crystal, space group, system, theory, calculated band gap [eV], observed
Al3GaO6, R3, -, r²SCAN, 5.3, "Al3GaO6 (alloy, R-3c): band gap 7.88 eV (film, XPS energy-loss onset)"
PtSi, P6₃mc, -, LDA, 0.0, "PtSi (B31, Pnma): band gap 0 eV (a metal, no gap)"
epsilon-Cu₃Sn, Pmmn, (001)-plane biaxial strain: +1.2%, PBE, 0.0, "unstrained Cu3Sn (Cmcm): band gap 0 eV (metallic, no gap)"
BaPbTi2O6, Pmm2, +2% uniaxial strain along [001], HSE06, 3.3, -